DFT-LDA gives In2Au2Sb in P-3m1, No. 164 (remark: doubtful: it includes the strain energy of another functional's geometry) a formation energy from the elements of -0.1 eV atom⁻¹.
EAM (force field) gives FeCo4Ni in P3m1 a frequency of the lowest Γ-point optical mode (negative values denote imaginary frequencies) of 63.27 1/cm.
HSE06+D3(BJ) predicts that BiSbSe2Te in P21/m, No. 11 (at 1 GPa) (remark: without LO-TO splitting) has an ω_max(Γ) of 199 1/cm. Measurements on BiSbSe2Te (alloy, R-3m) at ambient pressure find a highest zone-centre phonon of 186.6 cm⁻¹ (5 K, Raman).
r2SCAN+D3(BJ) gives PtTiSSe3 in P3m1, No. 156 (keeping the ZrPtSSe3 lattice) a mean nearest-neighbor separation of 2.516 Å and an avg. NN distance at the Ti site (6 neighbors) of 2.544 Å.
HSE06 hybrid DFT gives In8SnPb in C2/m an electronic density of states near the Fermi level (within about 0.4 eV) of 0.419 states/eV per atom and an In4Sn–In4Pb mixing energy (C2/m endmembers as reference) of 0.831 meV/atom.
MACE-MPA-0 (machine-learned potential) predicts that CoIrV in P63/mmc, No. 194 has a frequency of the lowest Γ-point optical mode (negative values denote imaginary frequencies) of 93.10 1/cm.
r2SCAN meta-GGA predicts that Pd5TiSb in P4/mmm, No. 123 has an electronic density of states near the Fermi level (within about 0.2 eV) of 0.469 states/eV per atom.
r2SCAN meta-GGA gives CrCuSe2 in R3m, No. 160 (at 5 GPa) a volume strain εV of -5.220 %.
AM05 gives Pd3V in R-3m, No. 166 a magnetic moment per atom of 0.3 μB per atom.
DFT (PBEsol) gives PbAlBHfSe6 in R3 a bulk modulus B0 of 36 GPa.
DFT (PBEsol) gives ThLaN2I in P21/m, No. 11 (at 2 GPa) (remark: without LO-TO splitting) an ω_max(Γ) of 604 1/cm.
r2SCAN+rVV10 predicts that AlNiRuTi in F-43m, No. 216 has a mean Fermi speed of 3.399 10⁵ m/s.
PET-OMat-S (machine-learned potential) predicts that Ga3Co2Mn in P4/mmm, No. 123 ((110) in-plane biaxial strain of -3.6%, no out-of-plane cell relaxation) (remark: without LO-TO splitting) has an ω_max(Γ) of 292 1/cm.
PET-OMat-S (machine-learned potential) gives wurtzite GaSb a cell volume per atom of 30 A^3/atom.
r2SCAN+D4 predicts that Ga2In3P2Sb3 in R3m, No. 160 (under uniaxial strain of -0.5% in the [0001] direction) has a cell volume per atom of 29 A^3/atom.
N12 predicts that RbB2NbO6 in R-3, No. 148 (keeping the KB2NbO6 lattice) has a frequency of the lowest Γ-point optical mode (negative values denote imaginary frequencies) of 89.01 1/cm, a mean clamped-ion dielectric constant of 3.561, a zero-frequency electronic refractive index (directional average) of 1.887 and a linear birefringence (e-ray index minus o-ray index) of -0.340. In the lab, unstrained RbB2NbO6 (phase not stated) shows a refractive index of 1.757 (at 589 nm, least principal value).